Calculated properties

Within HSE06, the (11-20) surface plane of C2SiTi (space group P3m1, #156) (8.0 Å thick layer) is found to have an ionization potential of 4.83 eV. Within HSE06, a sheet of AsAuP2Se7 (space group C2, #5) (2-layer slab) (remark: doubtful) is found to have an ionization potential of 4.65 eV. Within revTPSS, the (110) surface of diamond cubic Si (space group Fd-3m) (9.6 Å film, hydrogen-capped) is found to have an ionization potential of 4.78 eV. Within PBE, the (010) surface plane of cobalt diarsenide (space group P21/c, #14) (5.8 Å thick layer) is found to have an ionization potential of 4.82 eV. Within HSE06@PBE, the (100) surface plane of ordered Ge0.5Si0.5O2 (space group Pmn21, #31) (7.0 Å thick layer) is found to have an ionization potential of 8.34 eV. Within HSE06@PBE, the (001) surface plane of NaSb (space group P21/c, #14) (16.7 Å thick layer) is found to have an ionization potential of 3.76 eV. Within LDA, a sheet of ordered In0.5Ga0.5Se (space group P63mc, #186) (3-layer slab) (remark: doubtful) is found to have an ionization potential of 5.27 eV. Within PBEsol, the (11-20) surface of InGaNAs (space group P3m1) (7.4 Å film) is found to have an ionization potential of 4.67 eV. Within r²SCAN, the (100) surface plane of lithium orthoantimonate (space group I4/mmm, #139) (6.2 Å thick layer) is found to have an ionization potential of 5.90 eV. Within PBEsol, the (010) surface of MgSnO2 (space group P21/m) (7.1 Å film) is found to have an ionization potential of 4.63 eV. A (010) film of AsCd (≈8 Å thick, As → Sb substitution at the outermost As sites) was studied in PBE+D4, where its ionization potential equals 4.19 eV. The (100) surface plane of AlN3Sc2 (space group Cmc21, #36) (10.6 Å thick layer) was studied in PBEsol, where its ionization potential equals 2.76 eV. Within PBE0@PBE, a sheet of InGaSSe (space group R3m) (2 layers) (remark: doubtful) is found to have an ionization potential of 6.07 eV. A sheet of MoSe3TeW (space group Pmc21, #26) (1 ML) was studied in optB88-vdW (remark: doubtful), where its ionization potential equals 5.41 eV. Within PBEsol, the (11-20) surface of In2NAs (space group P3m1) (3.9 Å film) is found to have an ionization potential of 5.16 eV. A sheet of Al2GaInSe3Te (space group Cm, #8) (2-layer slab) was studied in HSE06@PBE (remark: doubtful), where its ionization potential equals 6.04 eV. The (11-20) surface plane of AsBeNa (space group P63/mmc, #194) (7.6 Å thick layer) was studied in r²SCAN, where its ionization potential equals 4.76 eV. The (110) surface plane of NaCl-type tin selenide (8.4 Å thick layer) was studied in SCAN, where its ionization potential equals 4.65 eV. When SnSe (orthorhombic (GeS-type, Pnma)) is measured, the ionisation energy is 4.92 eV ((100) face, XPS secondary cut-off). The (100) surface plane of magnesium metagermanate (space group C2/m, #12) (10.7 Å thick layer) was studied in PBEsol, where its ionization potential equals 6.60 eV. Within PBEsol, the (11-20) surface plane of ordered HgS0.2Se0.8 (space group R3m, #160) (6.5 Å thick layer) is found to have an ionization potential of 5.32 eV. Within PBE+D3(BJ), a sheet of Sc2Te3 (space group R-3m) (1 layer) is found to have an ionization potential of 5.17 eV. Within PBE+D3, the (010) surface plane of ordered Sr0.25Ca0.75O (space group C2/m, #12) (8.6 Å thick layer) is found to have an ionization potential of 3.34 eV. A sheet of gallium(II) sulfide (space group R-3m, #166) (2-layer slab) was studied in rev-vdW-DF2, where its ionization potential equals 6.09 eV. Experimentally, GaS (P63/mmc) has an ionisation energy of 6.5 eV. Within PBEsol, the (100) surface plane of Ca2GeSiSr2 (space group Pmn21, #31) (9.8 Å thick layer) is found to have an ionization potential of 2.90 eV.